Relaxed structures from a DFT study of As on S's site in Sb2S3 (Pnma)

They can include metastable forms and reference structures, such as a clean host or a free molecule. Learned potentials proposed many of the starting structures, and made any amorphous part.

A periodic cell (AsS71Sb48, charge +5), relaxed in r2SCAN+rVV10:
120
Lattice="0 11.4668 -11.2231 0 -11.4668 -11.2231 -11.522 0 -11.2231" pbc="T T T"
Sb -11.475 3.115 -29.649
Sb -9.658 -1.175 -27.961
S -7.749 1.503 -26.934
S -7.647 -2.324 -26.246
Sb -9.654 2.599 -25.81
S -9.602 6.221 -25.634
S -9.594 -5.232 -25.55
Sb -5.904 2.628 -25.519
S -9.684 0.491 -24.286
Sb -5.862 -3.196 -24.177
S -5.744 0.484 -24.245
Sb -9.627 -3.208 -23.998
S -7.68 3.378 -23.553
S -11.453 -8.087 -23.528
S -7.82 6.885 -22.881
S -7.692 -4.272 -22.775
S -11.479 -4.354 -22.707
Sb -11.512 0.954 -22.674
Sb -11.475 -10.376 -22.542
Sb -3.782 1.11 -22.473
Sb -7.603 1.162 -22.465
Sb -5.668 4.501 -21.818
Sb -9.613 -6.936 -21.724
As -10.341 4.077 -21.475
S -9.601 -1.447 -21.403
S -5.757 -1.439 -21.422
S -1.915 -1.415 -21.425
S -9.618 10.056 -21.402
S -9.559 -9.226 -20.757
S -5.762 2.248 -20.789
S -1.883 2.238 -20.769
Sb -9.019 6.481 -20.828
S -9.598 2.188 -20.639
Sb -11.512 -2.594 -20.166
Sb -7.657 -2.564 -20.215
Sb -3.842 -2.525 -20.133
S -11.499 -6.309 -19.96
S -3.884 -6.311 -20.016
S -3.799 5.155 -20.003
Sb -7.627 9.176 -19.976
S -7.724 -6.253 -19.896
S -7.234 5.28 -19.714
S -3.833 -0.491 -18.65
S -11.5 -0.564 -18.61
S -7.676 -0.539 -18.616
S -0.017 -0.53 -18.58
Sb -3.798 3.116 -18.478
S -7.707 11.115 -18.516
Sb -7.641 -8.305 -18.414
Sb -7.677 3.073 -18.242
S -5.826 8.107 -17.89
S -9.581 -3.466 -17.825
S -5.704 -3.456 -17.838
S -1.98 -3.46 -17.785
S -9.575 8.067 -17.778
S -9.656 4.302 -17.272
S -9.596 -7.205 -17.163
S -5.676 -7.18 -17.21
S -1.9 4.246 -17.21
S -1.902 -7.173 -17.095
S -5.689 4.22 -17.113
Sb -5.807 -1.165 -16.931
Sb -1.899 -1.151 -16.945
Sb -9.603 -1.194 -16.844
Sb -5.704 10.325 -16.817
Sb -11.483 -4.581 -16.159
Sb -7.663 -4.571 -16.14
Sb -7.702 6.899 -16.089
Sb -3.81 6.904 -16.101
Sb -3.801 -4.598 -16.046
Sb -0.001 -4.574 -16.029
S -0.011 1.426 -15.9
S -3.817 -9.978 -15.819
S -3.771 1.438 -15.847
S -7.564 1.503 -15.77
S -11.503 1.483 -15.744
S -11.487 -2.342 -15.086
S -7.651 -2.321 -15.121
S -0.002 -2.282 -15.094
S -3.866 9.17 -15.113
S -3.889 -2.377 -14.894
Sb -1.887 2.604 -14.734
Sb -5.665 2.643 -14.634
Sb -1.913 -8.895 -14.484
S -1.946 6.279 -14.366
S -5.77 -5.279 -14.308
S -1.858 -5.231 -14.293
Sb -9.527 2.614 -14.286
S -5.761 6.216 -14.349
S -1.918 -10.971 -13.058
S -9.558 0.472 -13.055
S -1.896 0.574 -13.104
Sb -5.549 -3.16 -13.036
S -5.555 0.582 -12.957
Sb -9.63 -3.217 -12.943
Sb -1.904 8.347 -12.902
Sb -1.843 -3.204 -12.75
S -3.834 -8.083 -12.272
S -7.688 3.384 -12.323
S -3.787 3.588 -12.204
S -0.073 3.415 -12.035
S -3.788 -4.257 -11.564
S -3.789 7.245 -11.56
S -0.013 7.213 -11.616
Sb -3.822 1.266 -11.322
Sb -7.64 1.186 -11.172
Sb -2.351 5.166 -10.733
Sb -1.876 -6.922 -10.439
Sb -5.849 4.64 -10.374
S -1.903 -1.467 -10.162
S -5.747 -1.447 -10.163
S -5.806 2.301 -9.544
Sb -0.007 8.957 -8.984
Sb -3.836 -2.588 -8.921
S -0.406 4.724 -8.807
S -3.823 -0.541 -7.384
Sb -3.785 2.924 -6.809
Sb -0.031 2.869 -6.822
S -1.921 -3.45 -6.632
Sb -1.909 -1.162 -5.687

A periodic cell (AsS35Sb24, charge +5), relaxed in r2SCAN+rVV10 with forces of up to 0.18 eV/Å left:
60
Lattice="0 0 -11.2231 0 -11.4668 0 -11.522 0 0" pbc="T T T"
Sb -5.797 -6.968 -10.704
Sb -1.895 -6.958 -10.301
Sb -9.713 -6.931 -10.296
S -1.81 -1.437 -10.261
S -9.77 -1.4 -10.247
S -5.76 -1.419 -10.167
Sb -0.035 -10.982 -9.833
S -5.796 -9.245 -9.626
S -9.633 -9.283 -9.346
S -1.954 -9.287 -9.313
Sb 0 -2.733 -8.872
S -7.821 -6.308 -8.818
S -3.762 -6.31 -8.801
Sb -3.872 -2.459 -8.792
Sb -7.647 -2.447 -8.778
S -0.037 -6.205 -8.585
S -0.028 -0.486 -7.535
S -7.726 -0.367 -7.409
S -3.795 -0.388 -7.412
Sb -3.92 -8.301 -7.153
Sb -7.635 -8.292 -7.143
Sb -0.009 -8.311 -7.082
S -5.786 -3.24 -6.856
S -1.894 -3.353 -6.679
S -9.613 -3.336 -6.694
S -5.779 -7.012 -6.051
S -9.559 -7.159 -5.9
S -1.983 -7.193 -5.896
Sb -5.757 -1.004 -5.746
Sb -9.5 -1.152 -5.538
Sb -2.02 -1.159 -5.548
Sb -11.504 -4.467 -4.91
S -0.038 -9.933 -4.755
Sb -7.654 -4.486 -4.823
Sb -3.818 -4.505 -4.815
S -7.738 -9.921 -4.551
S -3.885 -9.935 -4.57
S -3.854 -2.153 -3.984
S -7.661 -2.142 -3.975
S -11.512 -2.247 -3.867
Sb -9.657 -8.71 -3.558
Sb -1.95 -8.745 -3.565
Sb -5.801 -8.811 -3.191
S -1.943 -5.152 -3.18
S -9.543 -5.136 -3.173
S -5.742 -5.059 -3.134
S -9.802 -10.895 -1.928
S -1.803 -10.942 -1.942
S -5.792 -10.931 -1.824
Sb -9.565 -3.15 -1.585
Sb -1.878 -3.153 -1.592
Sb -5.723 -3.111 -1.384
As -0.058 -9.884 -1.061
S -7.734 -8.024 -1.034
S -3.843 -8.037 -1.041
S -11.48 -4.306 -0.383
S -7.65 -4.281 -0.29
S -3.775 -4.277 -0.292
Sb -7.674 -10.292 -0.052
Sb -3.925 -10.315 -0.076

A periodic cell (AsS71Sb48, charge +5), relaxed in r2SCAN+rVV10:
120
Lattice="0 11.4668 -11.2231 0 -11.4668 -11.2231 -11.522 0 -11.2231" pbc="T T T"
S -11.509 -0.553 -29.885
Sb -11.514 3.144 -29.84
Sb -9.62 -1.186 -28.11
Sb -11.51 -4.527 -27.401
S -11.514 1.444 -27.266
S -7.694 1.464 -27.039
S -7.625 -2.253 -26.376
S -11.51 -2.32 -26.309
Sb -9.636 2.701 -26.156
S -9.535 -5.205 -25.558
S -9.578 6.292 -25.595
S -9.757 0.539 -24.366
S -5.78 0.52 -24.232
Sb -9.584 -3.16 -24.056
Sb -5.742 -3.162 -23.905
S -11.513 -8.012 -23.503
As -11.51 1.584 -23.509
S -7.771 3.409 -23.437
S -11.509 -4.291 -22.83
S -7.665 -4.264 -22.753
S -11.513 7.114 -22.811
S -7.704 7.146 -22.74
Sb -11.517 -10.286 -22.534
Sb -7.628 1.15 -22.479
Sb -3.836 1.155 -22.473
Sb -5.885 4.504 -21.824
Sb -9.535 -6.856 -21.704
S -1.87 -1.45 -21.476
S -9.627 10.013 -21.478
S -5.693 -1.483 -21.376
S -9.729 -1.437 -21.447
Sb -9.709 4.464 -21.421
Sb -11.517 0.474 -21.065
S -5.828 2.24 -20.784
S -9.57 -9.13 -20.719
S -1.931 2.336 -20.723
S -9.6 2.128 -20.492
Sb -3.766 -2.573 -20.18
Sb -11.509 8.909 -20.189
Sb -7.725 8.887 -20.185
Sb -11.505 -2.713 -20.113
S -11.514 -6.216 -19.974
S -7.61 -6.244 -19.998
S -7.817 5.105 -19.963
S -3.891 5.228 -19.999
Sb -7.555 -2.518 -19.91
S -11.52 5.175 -19.706
S -11.516 -0.475 -18.747
S -3.736 -0.513 -18.669
S -7.769 10.955 -18.677
S -7.653 -0.405 -18.615
Sb -7.605 -8.253 -18.508
Sb -3.894 3.218 -18.512
Sb -7.66 3.082 -18.19
Sb -11.513 3.081 -18.082
S -5.797 -3.329 -18.02
S -5.702 8.14 -18.027
S -9.589 -3.346 -17.889
S -1.888 -3.475 -17.822
S -9.612 7.989 -17.825
S -9.563 -7.222 -17.217
S -5.737 -7.093 -17.189
S -1.942 4.241 -17.213
S -5.767 4.361 -17.184
S -1.945 -7.169 -17.039
Sb -5.641 -1.084 -16.959
S -9.561 4.292 -17.045
Sb -5.868 10.382 -16.963
Sb -1.882 -1.184 -16.878
Sb -9.442 -1.17 -16.74
Sb -11.515 -4.504 -16.071
Sb -3.788 -4.564 -15.998
Sb -7.672 -4.544 -16.039
Sb -7.706 6.904 -15.997
Sb -3.827 6.927 -16.043
S -3.816 1.448 -15.814
S -3.883 -9.95 -15.738
S -11.517 1.531 -15.731
S -7.633 1.514 -15.748
S -7.661 -2.205 -15.162
S -3.867 -2.249 -15.155
S -3.839 9.265 -15.16
S -11.512 -2.243 -15.097
Sb -1.88 2.68 -14.911
Sb -5.703 2.591 -14.458
Sb -5.815 -8.866 -14.448
Sb -1.933 -8.835 -14.43
Sb -9.583 2.628 -14.429
S -1.923 6.288 -14.374
S -1.956 -5.206 -14.332
S -5.804 -5.148 -14.313
S -5.688 6.318 -14.312
S -1.735 0.535 -13.155
S -1.923 -10.933 -13.022
S -9.584 0.531 -13.024
S -5.736 0.517 -13.013
Sb -1.916 -3.159 -12.835
Sb -1.9 8.297 -12.75
Sb -9.609 -3.165 -12.748
Sb -5.76 -3.156 -12.687
S -3.878 -8.032 -12.245
S -7.628 3.434 -12.248
S -3.738 3.405 -12.224
S -3.834 -4.258 -11.533
S -3.796 7.141 -11.513
Sb -7.68 1.156 -11.252
Sb -3.891 1.153 -11.258
Sb -5.621 4.504 -10.599
Sb -1.969 -6.854 -10.481
S -5.803 -1.482 -10.157
S -1.77 -1.436 -10.226
Sb -1.801 4.46 -10.2
S -5.677 2.238 -9.561
S -1.917 2.123 -9.275
Sb -3.938 -2.516 -8.685
S -3.698 5.106 -8.738
S -3.851 -0.404 -7.392
Sb -3.843 3.087 -6.958
S -1.909 -3.343 -6.662
Sb -2.059 -1.166 -5.511

A periodic cell (AsS35Sb24, charge +4, atomic moments summing to 0.5 μB), relaxed in r2SCAN+rVV10 with forces of up to 0.12 eV/Å left:
60
Lattice="0 0 -11.2231 0 -11.4668 0 -11.522 0 0" pbc="T T T"
Sb -7.718 -10.316 -11.195
Sb -5.757 -7.034 -10.662
S -5.796 -1.449 -10.262
Sb -9.576 -6.98 -10.223
Sb -1.921 -6.97 -10.194
S -9.639 -1.503 -10.2
S -1.935 -1.484 -10.187
S -5.762 -9.216 -9.52
S -9.622 -9.288 -9.425
S -1.917 -9.261 -9.377
Sb -7.696 -2.692 -9.151
Sb -3.867 -2.677 -9.141
Sb -0.031 -2.548 -8.812
S -7.735 -6.269 -8.725
S -3.778 -6.271 -8.704
S -11.512 -6.269 -8.553
S -7.648 -0.68 -7.415
S -3.897 -0.67 -7.421
S -0.004 -0.549 -7.357
Sb -3.832 -8.343 -7.17
Sb -11.506 -8.405 -7.126
Sb -7.662 -8.314 -7.141
S -9.6 -3.501 -6.634
S -1.933 -3.492 -6.645
S -5.742 -3.604 -6.488
S -5.752 -7.121 -5.969
S -9.58 -7.257 -5.858
S -1.906 -7.306 -5.858
Sb -5.778 -1.142 -5.801
Sb -9.602 -1.211 -5.621
Sb -1.935 -1.204 -5.628
Sb -11.514 -4.484 -5.155
Sb -7.542 -4.605 -4.893
Sb -3.957 -4.6 -4.896
S -0.003 -10.156 -4.647
S -3.853 -10.036 -4.562
S -7.698 -10.045 -4.548
S -0.01 -2.315 -3.95
S -7.754 -2.403 -3.79
S -3.737 -2.407 -3.764
Sb -9.633 -8.977 -3.425
Sb -1.902 -9.005 -3.41
Sb -5.763 -8.941 -3.183
S -5.747 -5.227 -3.091
S -9.709 -5.212 -2.991
S -1.786 -5.261 -2.943
S -9.654 -10.965 -1.767
S -5.766 -10.988 -1.755
S -1.89 -11.01 -1.781
As -11.493 -6.022 -1.741
Sb -9.488 -3.008 -1.653
Sb -2.003 -3.028 -1.667
Sb -5.744 -3.105 -1.627
S -3.829 -8.07 -1.018
S -7.694 -8.047 -0.998
S -7.661 -4.226 -0.369
S -3.824 -4.223 -0.356
Sb -0.026 -9.977 -0.337
S -11.458 -4.275 -0.303
Sb -3.866 -10.338 -0.003

A periodic cell (AsS71Sb48, charge +4, atomic moments summing to 0.5 μB), relaxed in r2SCAN+rVV10:
120
Lattice="0 11.4668 -11.2231 0 -11.4668 -11.2231 -11.522 0 -11.2231" pbc="T T T"
Sb -11.517 3.159 -29.664
Sb -9.596 -1.199 -28.072
S -7.732 1.452 -27.025
S -7.752 -2.314 -26.358
Sb -9.654 2.482 -25.853
S -9.682 -5.214 -25.551
S -9.709 6.179 -25.4
S -9.637 0.49 -24.27
S -5.801 0.519 -24.229
As -11.515 5.463 -24.163
Sb -5.874 -3.124 -24.059
Sb -9.645 -3.166 -24.038
S -7.729 3.447 -23.442
S -7.756 -4.277 -22.773
S -11.5 7.198 -22.74
Sb -11.517 1.033 -22.621
Sb -3.82 1.137 -22.492
Sb -7.644 1.193 -22.45
Sb -5.735 4.506 -21.817
Sb -9.619 -6.927 -21.711
S -5.831 -1.426 -21.472
S -1.96 -1.5 -21.408
S -9.641 -1.413 -21.412
Sb -9.57 4.515 -21.425
S -9.567 9.959 -21.414
S -9.606 -9.214 -20.767
S -5.774 2.283 -20.751
S -1.914 2.253 -20.77
S -9.587 2.25 -20.55
Sb -7.712 -2.576 -20.255
Sb -3.882 -2.599 -20.291
Sb -7.643 8.863 -20.295
S -7.704 -6.273 -20.001
Sb -0.012 -2.539 -19.961
S -3.816 5.194 -20.002
S -3.812 -6.23 -19.925
S -7.71 5.234 -19.928
S -3.948 -0.587 -18.651
S -7.584 10.876 -18.654
S -7.703 -0.582 -18.629
S -0.001 -0.483 -18.639
Sb -7.69 -8.256 -18.45
Sb -7.668 3.152 -18.375
Sb -3.821 3.217 -18.443
Sb -11.518 3.101 -18.347
S -1.913 -3.432 -17.933
S -9.616 8.03 -17.923
S -9.598 -3.471 -17.833
S -5.809 -3.523 -17.782
S -5.719 7.939 -17.777
S -9.621 -7.205 -17.156
S -5.798 -7.129 -17.187
S -5.711 4.349 -17.183
S -1.891 4.264 -17.151
S -1.946 -7.24 -17.1
S -9.576 4.228 -17.106
Sb -5.749 -1.152 -16.958
Sb -5.779 10.316 -16.976
Sb -9.629 -1.16 -16.878
Sb -1.935 -1.193 -16.86
Sb -0.009 -4.571 -16.179
Sb -7.433 -4.572 -16.149
Sb -4.11 6.875 -16.14
Sb -3.73 -4.621 -16.025
Sb -7.813 6.846 -16.028
S 0 1.352 -15.907
S -3.907 -10.019 -15.804
S -7.617 1.455 -15.807
S -3.786 1.456 -15.802
S -0.008 -2.286 -15.202
S -3.78 -2.31 -15.141
S -7.735 -2.413 -14.959
S -3.792 9.041 -14.945
Sb -1.867 2.484 -14.627
Sb -1.94 -8.951 -14.549
Sb -5.796 -8.914 -14.489
Sb -9.589 2.517 -14.548
Sb -5.729 2.554 -14.487
S -5.642 -5.218 -14.327
S -1.855 -5.213 -14.326
S -5.889 6.248 -14.321
S -1.815 6.166 -14.167
S -1.958 -10.988 -13.031
S -9.559 0.482 -13.032
S -5.716 0.52 -13.009
S -1.877 0.494 -13.042
Sb -9.454 -3.072 -12.902
Sb -2.095 8.393 -12.94
Sb -1.893 -3.166 -12.814
Sb -5.668 -3.125 -12.841
S -0.001 -8.082 -12.297
S -3.869 -8.047 -12.267
S -7.651 3.423 -12.266
S -3.793 3.451 -12.221
S -7.592 -4.215 -11.603
S -3.939 7.264 -11.602
S -3.781 -4.273 -11.549
S -0.007 -4.285 -11.521
Sb 0 -10.321 -11.277
Sb -7.698 1.137 -11.274
Sb -3.869 1.2 -11.223
Sb -5.784 4.511 -10.596
Sb -1.902 -6.925 -10.492
S -5.7 -1.431 -10.255
S -1.892 -1.414 -10.187
Sb -1.95 4.534 -10.203
S -5.742 2.287 -9.529
S -1.922 2.259 -9.355
Sb -3.817 -2.582 -9.036
Sb -0.003 -2.593 -8.996
S -0.002 -6.276 -8.739
S -0.003 5.224 -8.539
S -3.832 -0.583 -7.415
S -0.003 -0.56 -7.373
Sb -3.843 3.15 -7.148
S -1.937 -3.473 -6.612
Sb -1.889 -1.162 -5.667
Sb -0.007 -4.451 -5.156
S 0 1.401 -4.562
S -0.008 -2.316 -3.913

A periodic cell (AsS35Sb24, charge +5), relaxed in HSE06:
60
Lattice="0 0 -11.2231 0 -11.4668 0 -11.522 0 0" pbc="T T T"
Sb -7.716 -10.303 -11.2
Sb -3.857 -10.306 -11.212
Sb -0.032 -10.745 -11.011
Sb -5.767 -7.051 -10.692
Sb -9.629 -6.948 -10.252
Sb -1.886 -6.927 -10.248
S -5.79 -1.439 -10.245
S -9.633 -1.569 -10.135
S -1.93 -1.532 -10.131
S -9.733 -9.276 -9.542
S -1.804 -9.254 -9.546
S -5.765 -9.162 -9.479
Sb -7.65 -2.678 -9.113
Sb -3.903 -2.642 -9.107
S -7.826 -6.321 -8.727
S -3.694 -6.313 -8.724
Sb -0.027 -2.588 -8.74
S -0.002 -6.297 -8.568
S -7.625 -0.705 -7.386
S -3.9 -0.687 -7.391
S -0.004 -0.571 -7.331
Sb -7.687 -8.318 -7.169
Sb -3.83 -8.321 -7.183
Sb -11.512 -8.372 -7.075
S -9.602 -3.463 -6.626
S -1.927 -3.46 -6.615
S -5.734 -3.589 -6.458
S -5.755 -7.176 -6.034
S -9.597 -7.261 -5.85
S -1.908 -7.288 -5.842
Sb -5.761 -1.142 -5.796
Sb -9.594 -1.202 -5.598
Sb -1.902 -1.187 -5.603
Sb -11.51 -4.451 -5.177
Sb -7.525 -4.597 -4.889
Sb -3.956 -4.59 -4.882
S -0.018 -10.116 -4.595
S -7.749 -10.032 -4.458
S -3.801 -10.015 -4.465
S -0.002 -2.31 -3.976
S -7.777 -2.43 -3.797
S -3.712 -2.434 -3.754
Sb -9.662 -8.918 -3.423
Sb -1.884 -8.908 -3.422
Sb -5.769 -8.955 -3.141
S -5.752 -5.209 -3.105
S -9.718 -5.196 -2.965
S -1.772 -5.233 -2.94
As -11.492 -5.988 -1.752
S -5.771 -10.963 -1.718
Sb -9.472 -3.034 -1.657
Sb -2.018 -3.045 -1.69
S -9.749 -10.792 -1.618
S -1.804 -10.806 -1.625
Sb -5.742 -3.116 -1.616
S -7.666 -8.043 -0.966
S -3.875 -8.05 -0.983
S -7.651 -4.208 -0.368
S -3.832 -4.195 -0.37
S -11.454 -4.267 -0.316

A periodic cell (AsS35Sb24, charge +4, net moment 1 μB), relaxed in HSE06 with forces of up to 0.11 eV/Å left:
60
Lattice="0 0 -11.2231 0 -11.4668 0 -11.522 0 0" pbc="T T T"
Sb -7.708 -10.298 -11.179
Sb -3.876 -10.308 -11.203
Sb -5.768 -7.046 -10.694
Sb -9.615 -6.992 -10.211
Sb -1.9 -6.978 -10.203
S -5.789 -1.432 -10.232
S -9.623 -1.516 -10.147
S -1.935 -1.48 -10.139
S -5.769 -9.171 -9.505
S -9.609 -9.261 -9.397
S -1.936 -9.236 -9.376
Sb -7.668 -2.669 -9.12
Sb -3.881 -2.636 -9.109
Sb -0.026 -2.526 -8.792
S -7.781 -6.272 -8.737
S -3.738 -6.267 -8.73
S 0.001 -6.302 -8.546
S -7.626 -0.705 -7.372
S -3.899 -0.684 -7.38
S -0.002 -0.559 -7.314
Sb -7.676 -8.259 -7.156
Sb -3.826 -8.274 -7.181
Sb -11.507 -8.376 -7.087
S -9.6 -3.471 -6.618
S -1.927 -3.465 -6.612
S -5.733 -3.59 -6.443
S -5.757 -7.09 -5.983
S -9.597 -7.261 -5.847
S -1.903 -7.298 -5.846
Sb -5.761 -1.144 -5.781
Sb -9.598 -1.211 -5.593
Sb -1.9 -1.197 -5.601
Sb -11.506 -4.467 -5.182
Sb -7.517 -4.615 -4.881
Sb -3.952 -4.6 -4.883
S -0.02 -10.155 -4.596
S -7.716 -10.021 -4.513
S -3.85 -10.005 -4.527
S -0.002 -2.325 -3.973
S -7.782 -2.441 -3.779
S -3.704 -2.441 -3.741
Sb -9.648 -9.012 -3.375
Sb -1.912 -9.016 -3.371
Sb -5.775 -8.955 -3.174
S -5.745 -5.198 -3.088
S -9.721 -5.208 -2.967
S -1.768 -5.246 -2.928
S -5.773 -10.955 -1.717
S -1.929 -10.971 -1.747
S -9.632 -10.947 -1.731
As -11.49 -6.008 -1.734
Sb -2.008 -3.051 -1.681
Sb -9.481 -3.043 -1.659
Sb -5.74 -3.099 -1.62
S -7.687 -8.055 -0.974
S -3.855 -8.065 -0.991
S -7.649 -4.194 -0.367
S -3.834 -4.185 -0.364
S -11.456 -4.288 -0.295
Sb -0.033 -10.452 -0.08

A periodic cell (AsS35Sb24, charge +3), relaxed in HSE06:
60
Lattice="0 0 -11.2231 0 -11.4668 0 -11.522 0 0" pbc="T T T"
Sb -7.754 -10.296 -11.168
Sb -3.932 -10.322 -11.217
Sb -5.804 -7.034 -10.654
Sb -9.641 -7.038 -10.264
Sb -1.943 -7.029 -10.265
S -5.765 -1.433 -10.222
S -9.584 -1.479 -10.145
S -1.927 -1.448 -10.142
S -5.8 -9.193 -9.526
S -9.637 -9.284 -9.412
S -1.974 -9.237 -9.344
Sb -7.657 -2.66 -9.112
Sb -3.847 -2.631 -9.098
S -7.776 -6.272 -8.79
S -3.802 -6.265 -8.773
Sb -0.002 -2.478 -8.828
S -0.014 -6.302 -8.6
S -7.601 -0.694 -7.37
S -3.874 -0.672 -7.379
S -11.502 -0.531 -7.314
Sb -3.833 -8.253 -7.185
Sb -0.012 -8.327 -7.109
Sb -7.709 -8.225 -7.128
S -9.578 -3.455 -6.618
S -1.905 -3.446 -6.611
S -5.712 -3.562 -6.436
S -5.793 -7.049 -5.98
S -1.929 -7.257 -5.875
S -9.617 -7.206 -5.863
Sb -5.726 -1.107 -5.759
Sb -9.576 -1.19 -5.605
Sb -1.866 -1.176 -5.595
Sb -11.474 -4.457 -5.184
Sb -7.477 -4.607 -4.87
Sb -3.913 -4.569 -4.898
S -0.032 -10.152 -4.585
S -7.701 -9.998 -4.571
S -3.913 -9.992 -4.594
S -11.502 -2.313 -3.975
S -7.758 -2.422 -3.767
S -3.678 -2.419 -3.746
Sb -9.68 -9.08 -3.284
Sb -1.918 -9.105 -3.262
Sb -5.79 -8.97 -3.253
S -5.711 -5.178 -3.089
S -9.691 -5.192 -2.984
S -1.754 -5.233 -2.937
S -1.984 -11.066 -1.776
S -9.648 -11.012 -1.748
S -5.796 -10.948 -1.735
As -11.471 -5.997 -1.733
Sb -9.449 -3.029 -1.682
Sb -1.969 -3.046 -1.659
Sb -5.709 -3.082 -1.621
S -7.736 -8.067 -0.974
S -3.844 -8.081 -0.983
S -7.622 -4.178 -0.379
S -3.81 -4.181 -0.362
S -11.447 -4.27 -0.29
Sb -0.077 -10.168 -0.241

A periodic cell (AsS35Sb24, charge +2, net moment 1 μB), relaxed in HSE06 with forces of up to 0.10 eV/Å left:
60
Lattice="0 0 -11.2231 0 -11.4668 0 -11.522 0 0" pbc="T T T"
Sb -5.746 -7.003 -10.663
Sb -9.572 -6.898 -10.26
Sb -1.924 -6.916 -10.242
S -5.784 -1.406 -10.193
S -9.588 -1.41 -10.109
S -1.978 -1.4 -10.094
S -5.762 -9.164 -9.531
S -9.601 -9.183 -9.43
S -1.914 -9.185 -9.395
Sb -7.677 -2.559 -9.008
Sb -3.88 -2.556 -9
Sb -0.022 -2.504 -8.881
S -7.73 -6.251 -8.718
S -3.761 -6.256 -8.702
S -11.514 -6.273 -8.557
S -7.626 -0.673 -7.29
S -3.918 -0.666 -7.291
S -0.007 -0.562 -7.285
Sb -11.499 -8.38 -7.199
Sb -7.649 -8.288 -7.213
Sb -3.832 -8.31 -7.215
S -9.591 -3.486 -6.586
S -1.94 -3.486 -6.592
S -5.76 -3.578 -6.466
S -5.739 -7.131 -6.001
S -9.569 -7.284 -5.898
S -1.897 -7.318 -5.877
Sb -9.637 -1.239 -5.566
Sb -5.78 -1.189 -5.596
Sb -1.922 -1.241 -5.571
Sb 0 -4.505 -5.067
Sb -7.583 -4.591 -4.893
Sb -3.957 -4.595 -4.91
S -7.637 -10.065 -4.606
S -0.006 -10.084 -4.596
S -3.898 -10.045 -4.627
S -0.008 -2.342 -3.921
S -7.757 -2.429 -3.8
S -3.761 -2.442 -3.797
Sb -9.626 -8.89 -3.504
Sb -1.906 -8.893 -3.499
Sb -5.761 -8.978 -3.326
S -5.757 -5.226 -3.093
S -9.785 -5.254 -2.961
S -1.707 -5.29 -2.949
As -11.495 -6.57 -2.207
S -9.644 -10.85 -1.793
S -1.906 -10.891 -1.803
S -5.761 -10.919 -1.741
Sb -5.744 -3.179 -1.627
Sb -9.631 -3.172 -1.459
Sb -1.863 -3.185 -1.464
S -7.68 -7.989 -0.975
S -3.832 -8.001 -0.984
Sb -0.036 -10.015 -0.338
S -7.668 -4.239 -0.301
S -3.82 -4.242 -0.297
S -11.506 -4.171 -0.105
Sb -7.724 -10.251 -0.013
Sb -3.85 -10.269 -0.041

A periodic cell (AsS35Sb24, charge +1), relaxed in HSE06:
60
Lattice="0 0 -11.2231 0 -11.4668 0 -11.522 0 0" pbc="T T T"
Sb -7.859 -10.142 -11.081
Sb -0.42 -10.479 -10.935
Sb -9.584 -6.879 -10.525
Sb -5.781 -6.899 -10.504
Sb -1.979 -6.99 -10.253
S -9.589 -1.465 -10.177
S -5.761 -1.463 -10.177
S -1.943 -1.521 -10.169
S -5.79 -9.151 -9.486
S -2.036 -9.284 -9.368
S -9.584 -9.085 -9.403
Sb -3.874 -2.554 -8.898
Sb -11.503 -2.545 -8.9
Sb -7.683 -2.535 -8.914
S -3.758 -6.339 -8.675
S -0.057 -6.295 -8.688
S -7.606 -6.213 -8.711
S -11.513 -0.555 -7.4
S -7.656 -0.555 -7.391
S -3.824 -0.564 -7.379
Sb -7.591 -8.26 -7.343
Sb -0.056 -8.292 -7.192
Sb -3.811 -8.335 -6.97
S -9.575 -3.437 -6.64
S -5.728 -3.435 -6.611
S -1.891 -3.43 -6.621
S -9.575 -7.193 -6.036
S -5.706 -7.156 -5.939
S -1.878 -7.2 -5.848
Sb -9.569 -1.198 -5.668
Sb -5.724 -1.187 -5.642
Sb -1.907 -1.197 -5.649
Sb -11.505 -4.524 -4.867
Sb -7.642 -4.523 -4.866
Sb -3.821 -4.538 -4.878
S -7.678 -10.059 -4.627
S -11.48 -9.974 -4.586
S -3.884 -10.007 -4.531
S -11.5 -2.289 -3.898
S -7.659 -2.289 -3.899
S -3.809 -2.294 -3.903
Sb -9.53 -8.662 -3.795
Sb -5.763 -8.95 -3.325
Sb -1.808 -8.958 -3.142
S -9.565 -5.167 -3.145
S -5.729 -5.183 -3.146
S -1.882 -5.203 -3.146
S -5.913 -10.93 -1.792
S -1.991 -11.022 -1.703
S -9.882 -10.26 -1.61
Sb -9.559 -3.219 -1.581
Sb -5.701 -3.228 -1.585
Sb -1.872 -3.249 -1.6
As -11.178 -8.402 -1.162
S -3.882 -8.101 -1.018
S -7.671 -7.903 -0.872
S -11.463 -4.314 -0.346
S -7.626 -4.297 -0.341
S -3.785 -4.327 -0.339
Sb -4.104 -10.364 -0.132
